Formula, Space group, Case, Theory, Remark, Maximum zone-center phonon frequency (no LO-TO splitting) [1/cm], observed
ordered AlP0.75As0.25, Amm2, -1.5% (010) biaxial strain, r2SCAN, without LO-TO splitting, 446, -
AgInTe2, I-42d, -, PET-OMat-S (machine-learned potential), without LO-TO splitting, 153, highest zone-centre phonon 168 cm⁻¹ (far-infrared reflectivity)
Mg4SSe2Te, C2/m, -, PBEsol, without LO-TO splitting, 326, -
Ge2BiSbSe5, Cm, -, PBEsol, without LO-TO splitting, 185, -
InAl2P2Sb, P3m1, -, r2SCAN, without LO-TO splitting, 414, -
Ga2Al3As3Sb2, Imm2, "+3% biaxial strain parallel to (001), zero out-of-plane strain", r2SCAN, without LO-TO splitting, 345, -
Hf2Ti2As, P-3m1, -, r2SCAN, without LO-TO splitting, 260, -
PtTe5, P2/m, +1.12% shear strain between [010] and [100], HSE06, without LO-TO splitting, 173, -
Cu2CdGeS2Se2, Fmm2, -, r2SCAN, without LO-TO splitting, 340, -
ordered AlP0.2Sb0.8, Imm2, -, r2SCAN, without LO-TO splitting, 406, -
MoNi2, Fd-3m, -, HSE06, "doubtful: a missing or small moment may come from starting with too little spin, or none; without LO-TO splitting", 414, -
Nb2FePtSn2, I-42d, +3% (100) biaxial strain, PET-OMat-S (machine-learned potential), without LO-TO splitting, 246, -
β-platinic oxide, -, "[001] axis strained by -4.5%, remaining dimensions unchanged", SG4, without LO-TO splitting, 743, "unstrained PtO2 (α, P-3m1): highest zone-centre phonon 560 cm⁻¹ (Eg, highest of Raman-active modes only, Raman scattering)"
Pb2Ge2PAs3, C2, on the lattice of Cd2Ge2PAs3, PET-OMAD-S (machine-learned potential), without LO-TO splitting, 378, -
ZrTiTa2Si2, P4mm, -, r2SCAN, without LO-TO splitting, 391, -
ScAgSSe, R3m, -, PBEsol, without LO-TO splitting, 346, -
Pb3SnS4, R-3m, -, r2SCAN, without LO-TO splitting, 237, -
half-Heusler TiFeTe, -, -, r2SCAN, without LO-TO splitting, 268, -
Fe2RuCd3, P4/mmm, -, PBEsol, without LO-TO splitting, 221, -
Mg2Zn2HfSnO8, C2/m, -, r2SCAN, without LO-TO splitting, 687, -
CsBrF6 (cesium hexafluorobromate(V)), R-3m, -, HISS+SOC, without LO-TO splitting, 621, "CsBrF6 (R-3): highest zone-centre phonon 562 cm⁻¹ (powder, Raman)"
ordered Ti0.5Zr0.5Zn, Fm-3m, -, MACE-MPA-0 (machine-learned potential), without LO-TO splitting, 203, -
K2CdSnS4, I-42m, at 3 GPa, r2SCAN, without LO-TO splitting, 368, -
CV2, P-3m1, +1.2% [11-20] uniaxial strain, PBEsol, "doubtful: the cells may differ in a second way, such as a distortion that only some of them made, so their differences needn't come from the stated change; without LO-TO splitting", 745, -
NbWS4, P2/m, -, GFN1-xTB (tight binding), without LO-TO splitting, 398, -
KSnFI2, P21/m, +1.5% biaxial strain in the (001) plane, HSE06+D3(BJ), without LO-TO splitting, 411, -
TaPd, P4/nmm, -, vdW-DF3-opt1, without LO-TO splitting, 194, -
Ag2Ga2GeO6, C2/m, -, HISS, without LO-TO splitting, 712, -
NiRu, Pm-3m, constrained to the NiMn lattice, HSE06, doubtful; without LO-TO splitting, 244, -
Hf2TiRu3Fe3Sn3, Imm2, constrained to the Hf2TiRu3Fe3Ge3 lattice, r2SCAN, without LO-TO splitting, 314, -
Ca2La4Hf2ON, I4/mmm, -, PET-OMat-S (machine-learned potential), without LO-TO splitting, 406, -
SnPbGe2, Pmc21, "+1.6% biaxial strain in the (001) plane, other dimensions held", PET-OMAD-S (machine-learned potential), without LO-TO splitting, 204, -